Computed values

Q: What does DFT (PBEsol) give for tetragonal CuCd2ScTe4 [I-42m, tetragonal] (keeping the CuCd2GaTe4 lattice)?
A: The bulk elastic modulus is 57 GPa.

Q: What does rev-vdW-DF2 give for rhombohedral CuSbF6 [R-3, rhombohedral]?
A: The DOS near EF (about ±0.2 eV) is 0.444 states/eV per atom, the highest spin moment of any atom is 0.127 Bohr magnetons and the ΔE (vs. P3m1 phase) is -49.65 meV per atom.

Q: What does HSE06 hybrid DFT give for rhombohedral CsHgN3O6 [R3, rhombohedral] (under biaxial strain of -3% in the (0001) plane)?
A: The lattice strain Δd/d0 of the (0001) planes is 3.358 %.

Task: estimate the HSE06 hybrid DFT result for YCu2Sn2 [P4/nmm] (-1% biaxial strain in the (001) plane).
Answer: computed band gap Eg 0.0 eV

Q: What does r2SCAN+D3(BJ) give for trigonal SeS2 [P-3m1, trigonal]?
A: The formation energy is 0.3 eV per atom.

Task: estimate the DFT (PBEsol) result for Pt3Zn2Sn [P-3m1].
Answer: formation energy -0.4 eV per atom

Q: What does r2SCAN meta-GGA give for rhombohedral Al4As3Sb [R3m, rhombohedral]?
A: The electron band mass is 0.32 m_e.

Q: What does rev-vdW-DF2 give for ZrS2 [P63mc] (+0.5% biaxial strain in the (0001) plane)?
A: The computed lowest direct bandgap is 1.436 eV.

Task: estimate the r2SCAN meta-GGA result for Hf4Ru5Li [P4/mmm].
Answer: density 12.69 g/cm^3, mean NN distance 2.722 Å, lattice parameter along the a axis 3.215 Å, unit-cell parameter c 15.52 Å and mean distance d_avg of the 14 nearest atoms from the Li site 2.850 Å

Q: What does optPBE-vdW give for M'-type YTaO4?
A: The computed lowest direct bandgap is 4.472 eV.
In the lab, YTaO4 (C2/c) shows an optical gap of 5.0 eV (single crystal, absorption edge from Tauc plots of polarized transmittance).

Q: What does DFT (PBEsol) give for tetragonal CrPd3 [I4/mmm, tetragonal] (under biaxial strain of -2.4% in the (001) plane)?
A: The lattice parameter along the a axis is 3.752 Å, the unit-cell parameter c is 15.70 Å, the density is 11.15 g/cm^3, the mean NN distance is 2.653 Å, the shortest Pd–neighbor distance in the first coordination shell is 2.653 Å and the distance from palladium to the furthest atom in its first coordination sphere is 2.729 Å.

Q: What does BLYP give for tetragonal Sc2MnAgC [P4/mmm, tetragonal]?
A: The mean atomic volume is 17 Å³ per atom.

Task: estimate the B3LYP result for GeSi5 [P3m1] (+2.4% uniaxial strain along [11-20], other dimensions held).
Answer: computed lowest direct bandgap 1.737 eV

Task: estimate the DFT-LDA result for trigonal Lu2Ge2O5 [P-3m1, trigonal].
Answer: mh* (harmonic average over directions) 1.594 m_e and median of the energy distribution of optical transitions 4.879 eV

Task: estimate the DFT (PBEsol) result for triclinic SrCaPdNiAs4 [P1, triclinic].
Answer: mean atomic volume 20 Å³ per atom

Task: estimate the DFT (PBEsol) result for monoclinic Pt3Au8 [C2/m, monoclinic].
Answer: mean atomic volume 16 Å³ per atom

Q: What does DFT (PBEsol) give for tetragonal ZrMnRh2 [P4/mmm, tetragonal]?
A: The mean atomic volume is 15 Å³ per atom.

Q: What does PET-OMAD-S (machine-learned potential) give for rhombohedral In2Ga5P7 [R3m, rhombohedral] (+1.5% strain applied along the [0001] axis)?
A: The mean atomic volume is 22 Å³ per atom.

Q: What does Stillinger-Weber (force field) give for rhombohedral CdHgSSe [R3m, rhombohedral]?
A: The GH is 27.94 GPa, the aggregate Young's modulus Y (VRH) is 72.38 GPa, the elastic stiffness constant C11 is 99.14 GPa, the elastic stiffness constant C12 is 39.69 GPa, the elastic stiffness constant C13 is 37.31 GPa and the elastic stiffness constant C33 is 103.3 GPa.

Task: estimate the BEEF-vdW result for VAu2 [Cmcm] (-4.5% uniaxial strain along [100], other dimensions held).
Answer: magnetization M 0.0 μ_B/atom

Task: estimate the HISS result for tetragonal K5AgO2Se [P4/mmm, tetragonal] (+1% strain applied along the [001] axis).
Answer: computed band gap Eg 3.3 eV

Q: What does DFT (PBEsol) give for In5BN5P [Cm]?
A: The mean atomic volume is 15 Å³ per atom.

Q: What does SCAN give for hexagonal Fe3GaSn2 [P6/mmm, hexagonal] (remark: not the ground state)?
A: The formation energy is 0.0 eV per atom.

Q: What does DFT-LDA give for ZrCu3S4 [P-43m]?
A: The mean atomic volume is 20 Å³ per atom.

Task: estimate the r2SCAN meta-GGA result for tetragonal Mn8Ge [I4/mmm, tetragonal] (under biaxial strain of -1.6% in the (001) plane).
Answer: lattice parameter along the a axis 7.332 Å, unit-cell parameter c 3.582 Å, density 8.833 g/cm^3, mean NN distance 2.345 Å, shortest Mn–neighbor distance in the first coordination shell 2.289 Å and distance from manganese to the furthest atom in its first coordination sphere 2.582 Å

Q: What does DFT (PBEsol) give for AlMo [C2/m]?
A: The mean atomic volume is 15 Å³ per atom.

Q: What does r2SCAN+D3(BJ)+SOC give for orthorhombic Mg2In4AlZnSn4 [I222, orthorhombic] (under biaxial strain of -0.5% in the (010) plane) (remark: doubtful)?
A: The DOS near EF (about ±0.4 eV) is 0.338 states/eV per atom.

Q: What does TASK give for Be3ZnS3Te [Pm]?
A: The electron band mass is 0.47 m_e.

Task: estimate the HISS+SOC result for tetragonal La2Zn5Al3 [P-4m2, tetragonal] (under an applied pressure of 1.5 GPa) (remark: doubtful).
Answer: DOS near EF (about ±0.2 eV) 0.299 states/eV per atom

Task: estimate the r2SCAN-L result for tetragonal WFe2Ni [P4/mmm, tetragonal].
Answer: computed band gap Eg 0.0 eV

Task: estimate the EV93 result for orthorhombic GaAlBP3 [Imm2, orthorhombic].
Answer: electron band mass 0.39 m_e

Q: What does SevenNet-l3i5 (machine-learned potential) give for VPdAu6 [C2/m] (remark: without LO-TO splitting)?
A: The highest phonon wavenumber at q = 0 (without LO–TO splitting) is 168 cm⁻¹.